{"formula": "ordered Ge0.7Si0.3", "sg": "R3m", "xc": "GFN1-xTB (tight binding)", "remark": "without LO-TO splitting", "highest-frequency Γ mode without LO–TO splitting [cm-1]": 380}
{"formula": "ordered SrHf0.5Zr0.5O3", "sg": "Amm2", "xc": "SevenNet-0 (machine-learned potential)", "remark": "without LO-TO splitting", "highest-frequency Γ mode without LO–TO splitting [cm-1]": 764}
{"formula": "AuAgGa2", "sg": "Fm-3m", "xc": "MACE-MPA-0 (machine-learned potential)", "remark": "without LO-TO splitting", "highest-frequency Γ mode without LO–TO splitting [cm-1]": 113}
{"formula": "phosphorus", "case": "sheet, +0.8% in-plane biaxial strain", "xc": "revPBE", "remark": "without LO-TO splitting", "highest-frequency Γ mode without LO–TO splitting [cm-1]": 448}
{"formula": "CuPt-ordered Ga0.5Al0.5As", "case": "-3% uniaxial deformation along [0001]", "xc": "GFN1-xTB (tight binding)", "remark": "without LO-TO splitting", "highest-frequency Γ mode without LO–TO splitting [cm-1]": 338}
{"formula": "CsBr", "sg": "Fm-3m", "case": "on the lattice of CsCl", "xc": "MACE-MPA-0 (machine-learned potential)", "remark": "without LO-TO splitting", "highest-frequency Γ mode without LO–TO splitting [cm-1]": 96, "measured": "unstrained CsBr (Pm-3m): highest zone-centre phonon 76.39 cm⁻¹ (measured phonon dispersion)"}
{"formula": "ordered Sc0.5Al0.5N", "sg": "P4/mmm", "case": "(100) plane strained biaxially by +0.8%", "xc": "DFT (PBEsol)", "remark": "without LO-TO splitting", "highest-frequency Γ mode without LO–TO splitting [cm-1]": 612}
{"formula": "La6AlSn", "sg": "P4/mmm", "xc": "PET-OMat-S (machine-learned potential)", "remark": "without LO-TO splitting", "highest-frequency Γ mode without LO–TO splitting [cm-1]": 164}
{"formula": "hexagonal diamond Si", "sg": "P63/mmc", "case": "+3.6% biaxial strain in the (0001) plane", "xc": "spline MEAM (force field)", "remark": "without LO-TO splitting", "highest-frequency Γ mode without LO–TO splitting [cm-1]": 482, "measured": "unstrained Si (4-layer polytype, P63/mmc): highest zone-centre phonon 516 cm⁻¹ (powder, Raman at room temperature)"}
{"formula": "RbN2", "sg": "I4/mmm", "case": "+1.5% biaxial strain in the (100) plane", "xc": "DFT (LDA)", "remark": "without LO-TO splitting", "highest-frequency Γ mode without LO–TO splitting [cm-1]": 1943}
{"formula": "Nb3Cr2N5", "sg": "C2/m", "xc": "MACE-MPA-0 (machine-learned potential)", "remark": "without LO-TO splitting", "highest-frequency Γ mode without LO–TO splitting [cm-1]": 474}
{"formula": "In2GaAs3", "sg": "P3m1", "xc": "PET-OMat-S+D3(BJ) (machine-learned potential)", "remark": "without LO-TO splitting", "highest-frequency Γ mode without LO–TO splitting [cm-1]": 244}
{"formula": "calcite-type scandium borate", "xc": "CHGNet 0.3.0 (machine-learned potential)", "remark": "without LO-TO splitting", "highest-frequency Γ mode without LO–TO splitting [cm-1]": 1119}
{"formula": "AlBNSb", "sg": "R3m", "xc": "PET-MAD-S 1.6 (machine-learned potential)", "remark": "without LO-TO splitting", "highest-frequency Γ mode without LO–TO splitting [cm-1]": 846}
{"formula": "Hf3Nb4", "sg": "Fmm2", "xc": "PET-OMat-S (machine-learned potential)", "remark": "without LO-TO splitting", "highest-frequency Γ mode without LO–TO splitting [cm-1]": 167}
{"formula": "MgNb2", "sg": "P63/mmc", "xc": "MACE-MPA-0 (machine-learned potential)", "remark": "without LO-TO splitting", "highest-frequency Γ mode without LO–TO splitting [cm-1]": 326}
{"formula": "InGa2As2Sb", "sg": "I-4m2", "xc": "DFT (r2SCAN)", "remark": "without LO-TO splitting", "highest-frequency Γ mode without LO–TO splitting [cm-1]": 242}
{"formula": "CsCl-type LiAu", "sg": "Pm-3m", "xc": "DFT (PBE)", "remark": "without LO-TO splitting", "highest-frequency Γ mode without LO–TO splitting [cm-1]": 324}
{"formula": "GeZrO3", "sg": "Amm2", "xc": "DFT (PBE)", "remark": "without LO-TO splitting", "highest-frequency Γ mode without LO–TO splitting [cm-1]": 599}
{"formula": "ordered Zn0.5Hg0.5Te", "sg": "R3m", "case": "(0001) plane strained biaxially by -1%", "xc": "DFT (PBE)", "remark": "without LO-TO splitting", "highest-frequency Γ mode without LO–TO splitting [cm-1]": 165}
{"formula": "Ag4In7Sb", "sg": "R3m", "xc": "SevenNet-0 (machine-learned potential)", "remark": "without LO-TO splitting", "highest-frequency Γ mode without LO–TO splitting [cm-1]": 117}
{"formula": "Ti2CO2", "sg": "I-4m2", "case": "+3% uniaxial strain along [100]", "xc": "PET-MAD-S 1.6 (machine-learned potential)", "remark": "without LO-TO splitting", "highest-frequency Γ mode without LO–TO splitting [cm-1]": 738}
{"formula": "rock-salt tantalum carbide", "sg": "Fm-3m", "xc": "DFT (PBEsol)", "remark": "without LO-TO splitting", "highest-frequency Γ mode without LO–TO splitting [cm-1]": 561}
{"formula": "CoNiTe2", "sg": "P-3m1", "case": "uniaxial ε_[0001] = +2%, ε⊥ = 0", "xc": "DFT (PBEsol)", "remark": "without LO-TO splitting", "highest-frequency Γ mode without LO–TO splitting [cm-1]": 217}
{"formula": "hcp Fe", "sg": "P63/mmc", "xc": "DFT (PBE)", "remark": "without LO-TO splitting", "highest-frequency Γ mode without LO–TO splitting [cm-1]": 326}
{"formula": "LaAg2", "sg": "P6/mmm", "xc": "MACE-MPA-0 (machine-learned potential)", "remark": "without LO-TO splitting", "highest-frequency Γ mode without LO–TO splitting [cm-1]": 135}
{"formula": "Li3Sb", "sg": "Fm-3m", "case": "on the lattice of Li3Bi", "xc": "PET-OMat-S (machine-learned potential)", "remark": "without LO-TO splitting", "highest-frequency Γ mode without LO–TO splitting [cm-1]": 299}
{"formula": "Sr2RuNbO6", "sg": "P4/mmm", "xc": "MACE-MPA-0 (machine-learned potential)", "remark": "without LO-TO splitting", "highest-frequency Γ mode without LO–TO splitting [cm-1]": 586}
{"formula": "YIn2GaO6", "sg": "R3", "xc": "DFT (PBE)", "remark": "without LO-TO splitting", "highest-frequency Γ mode without LO–TO splitting [cm-1]": 585}
{"formula": "CaCd", "sg": "Pm-3m", "case": "on the lattice of SrCd", "xc": "MACE-MPA-0 (machine-learned potential)", "remark": "without LO-TO splitting", "highest-frequency Γ mode without LO–TO splitting [cm-1]": 92}
{"formula": "RuFe6", "sg": "C2/m", "xc": "PET-OMat-S (machine-learned potential)", "remark": "without LO-TO splitting", "highest-frequency Γ mode without LO–TO splitting [cm-1]": 288}
{"formula": "α-lithium oxide", "xc": "DFT (PBEsol)", "remark": "without LO-TO splitting", "highest-frequency Γ mode without LO–TO splitting [cm-1]": 539, "measured": "highest zone-centre phonon 520 cm⁻¹ (antifluorite, powder, Raman spectroscopy)"}